Simulation summary

Within r2SCAN+D3(BJ), caesium sulphide (#136) is found to have a volume of 54.0 Å³/atom. In the lab, Cs2S (Pnma) shows a volume of 39.93 Å³/atom (diffraction).
Within PBEsol, SSe2TeZn4 (#6) is found to have a volume of 22.8 Å³/atom.